First-principles data

We ran PBEsol on Nd2CuO4 (space group I4/mmm) (on the lattice of Dy2CuO4) and found that its total magnetic moment per atom is 0.79 μB per atom.
We ran PBEsol on MnPd₅ (space group Amm2) and found that its total magnetic moment per atom is 0.85 μB per atom.
When TiWMoCo (space group Imm2) is calculated with PBEsol+SOC, the total magnetic moment per atom is 0.32 μB per atom.
We ran PBEsol on Co2PtPd (space group P4/mmm) (-0.5% uniaxial strain along [001]) and found that its total magnetic moment per atom is 1.10 μB per atom.
When FeIr₄In₃ (space group P4/mmm) is calculated with PBEsol, the total magnetic moment per atom is 0.51 μB per atom.
We ran r2SCAN on Heusler MnCo₂Si (space group Fm3̄m) and found that its total magnetic moment per atom is 1.25 μB per atom. Experimentally, MnCo2Si (Fm-3m) has a saturation moment per atom of 1.268 μB (L2_1 full Heusler, 4 K, neutron diffraction).
When InCrBF₆ (space group P1) (spins 120° spiral) is calculated with PBEsol, the total magnetic moment per atom is 0.00 μB per atom.
When GdNiMg₄Ge₂ (space group R3̄m) (on the lattice of GdNiAl4Ge2) is calculated with PBEsol, the total magnetic moment per atom is 0.88 μB per atom.
We ran r2SCAN on MnFe₃PtNi₃ (space group Imm2) and found that its total magnetic moment per atom is 1.90 μB per atom.
We ran r2SCAN on NbCu₇ (space group Fm3̄m) and found that its total magnetic moment per atom is 0.24 μB per atom.
We ran WC on LaPdMnGe₂ (space group I4̄m2) (spins parallel) and found that its total magnetic moment per atom is 0.73 μB per atom.
We ran N12 on Li₂GaMnSe₄ (space group P2/m) (spins ferromagnetic) and found that its total magnetic moment per atom is 0.43 μB per atom.
We ran PBEsol on Ti7In4 (space group R-3m) (+1% uniaxial strain along [0001]) (remark: doubtful) and found that its total magnetic moment per atom is 0.10 μB per atom.
When Hf₃TiAu₆ (space group Amm2) is calculated with LDA, the total magnetic moment per atom is 0.00 μB per atom.
We ran PBEsol on Ti₅Fe₄Rh (space group P4/mmm) and found that its total magnetic moment per atom is 0.03 μB per atom.
When Mn₃FeHg₂Al₂ (space group Fmmm) is calculated with HSE06, the total magnetic moment per atom is 1.84 μB per atom.